Calculated properties

## CdBe4SSe4 (space group Imm2, #44)
PBEsol+U results
atomic volume: 18.3 Å³ per atom

## FeNO4 (space group Cmcm, #63)
r2SCAN results
largest local spin magnetic moment μ_spin: 4.110 μ_B

## WN2 (space group P-6m2), +2% uniaxial strain along [1-100]
optB88-vdW results
energy difference ΔE with respect to the unstrained lattice: 5.899 meV per atom
uniaxial stress (tension positive): 9.688 GPa

## α-quartz silicon dioxide (space group P3_221, #154), -1.5% uniaxial strain along [1-100]
PBEsol results
calculated smallest valence-to-conduction band gap at the same k-point: 5.987 eV
experiment: unstrained SiO2 (P42/mnm): optical gap = 8.75 eV (single crystal, 290 K, optical absorption threshold)

## Sr-Gd-Cu compound SrGdCu10 (space group P6/mmm, #191)
r2SCAN results
magnetic moment per atom: 0.61 μB per atom

## BaAg2S2 (barium silver sulfide) (space group P-3m1, #164), +3% biaxial strain in the (10-10) plane
MACE-MPA-0 (machine-learned potential) results
atomic volume: 25.7 Å³ per atom
experiment: unstrained BaAg2S2 (P-3m1): volume = 23.97 Å³/atom (diffraction)

## LaRh3B2 (lanthanum rhodium boride) (space group P6/mmm, #191)
r2SCAN results
DOS within ~0.2 eV of EF: 0.498 states/eV per atom

## Pt2Mo-type VNi2 (space group Immm), +3% uniaxial strain along [100]
PBEsol results
atomic volume: 11.1 Å³ per atom
experiment: unstrained VNi2 (Immm): volume = 11.57 Å³/atom (diffraction)

## CoPt3Cu3 (space group Imm2), +2.25% biaxial strain in the (001) plane
EAM (force field) results
energy difference ΔE with respect to the unstrained lattice: 10.74 meV per atom
mean in-plane stress σ∥ (positive = tensile): 5.910 GPa

## CuZnCl4 (space group P-4m2), -1.5% biaxial strain in the (001) plane
PBE+D3(BJ) results
cell length a: 3.585 Å
unit cell dimension c: 10.80 Å
ρ_calc: 3.240 g/cm^3
mean nearest-neighbor separation: 2.261 Å
shortest Cu–neighbor distance in the first coordination shell: 2.243 Å
longest Cu–X distance (X = first-shell neighbor): 2.243 Å

## Sn2BiNbO6 (tin bismuth niobium oxide), ultrathin sheet
HSE06 results
calculated band gap: 3.75 eV

## W3Mo5N8 (tungsten molybdenum nitride) (space group C2/m, #12), -1% uniaxial strain along [001]
r2SCAN results
remark: doubtful: the cell may not be fully relaxed
cell length a: 12.45 Å
b: 2.846 Å
ρ_calc: 11.92 g/cm^3
mean nearest-neighbor separation: 2.159 Å
shortest W–neighbor distance in the first coordination shell: 2.155 Å
longest W–X distance (X = first-shell neighbor): 2.180 Å

## tetragonal BTO (space group P4mm, #99)
HSE06 results
calculated smallest valence-to-conduction band gap at the same k-point: 3.673 eV
experiment: smallest direct gap = 3.05 eV (298 K, optical absorption)

## Mg2CdZn3Se6 (magnesium cadmium zinc selenide) (space group P3m1, #156)
mBJ results
calculated band gap: 2.51 eV

## cubic CsO4Cl, +0.8% biaxial strain in the (001) plane
PBE0@PBE results
calculated smallest valence-to-conduction band gap at the same k-point: 7.946 eV

## Co2Pd3Ni3Ge8 (cobalt palladium nickel germanide) (space group Pm, #6)
SevenNet-0 (machine-learned potential) results
lowest zone-centre optic mode frequency (negative when imaginary): 46.17 1/cm

## ZrMo3N4 (zirconium molybdenum nitride) (space group P-3m1, #164)
PET-OMAD-S (machine-learned potential) results
remark: without LO-TO splitting
highest phonon wavenumber at q = 0 (without LO–TO splitting): 964 1/cm

## B2NP (space group P3m1, #156)
PBE results
conduction-band effective mass: 0.42 mₑ

## TiPtSi (titanium platinum silicide) (space group Pnma, #62), +2% biaxial strain in the (010) plane
PBEsol results
longest Si–X distance (X = first-shell neighbor): 2.757 Å
strain perpendicular to the (010) plane: -1.963 %

## BaSrNb2O6 (space group R-3m), on the lattice of BaSrTi2O6
LDA results
remark: without LO-TO splitting
highest phonon wavenumber at q = 0 (without LO–TO splitting): 900 1/cm

## GaHO2, ultrathin sheet
PW91 results
electron affinity: 3.04 eV

## HfZrW2Mo2 (space group Imm2)
PBEsol results
DOS within ~0.2 eV of EF: 0.478 states/eV per atom

## MnSnCl6 (manganese tin chloride) (space group R3, #146), +1% biaxial strain in the (0001) plane
BLYP results
magnetic moment per atom: 0.62 μB per atom

## In5P3As2 (space group Cm, #8)
r2SCAN results
formation energy: -0.38 eV/atom

## MgCuO2 (magnesium copper oxide) (space group Cm, #8)
PBE results
ρ_calc: 4.144 g/cm^3
mean nearest-neighbor separation: 1.971 Å
cell length a: 11.87 Å
b: 3.291 Å
unit cell dimension c: 7.637 Å
conventional unit cell angle β: 105.1 °

## zincblende silicon carbide, at 2.5 GPa
LDA results
atomic volume: 10.0 Å³ per atom
experiment: SiC (F-43m) at ambient pressure: volume = 10.35 Å³/atom (diffraction)

## Cd2Zn2S3Se (space group P3m1, #156), +1% biaxial strain in the (0001) plane
r2SCAN+rVV10 results
calculated smallest valence-to-conduction band gap at the same k-point: 1.325 eV

## AuScCl4 (space group C2/m)
PBE results
remark: doubtful
conduction-band effective mass: 1.27 mₑ

## Ga6AlInP8 (gallium aluminum indium phosphide) (space group Pm, #6)
PBE results
atomic volume: 21.5 Å³ per atom

## Cs6OBr4 (space group R-3c, #167)
r2SCAN results
calculated smallest valence-to-conduction band gap at the same k-point: 2.273 eV

## cesium silver indium chloride double perovskite (space group Fm-3m, #225), +3% biaxial strain in the (001) plane
PBEsol results
atomic volume: 29.0 Å³ per atom
experiment: unstrained Cs2AgInCl6 (Fm-3m): volume = 28.68 Å³/atom (213 K, diffraction)

## GaAl3As3Sb (space group Ima2, #46)
LAK results
atomic volume: 25.4 Å³ per atom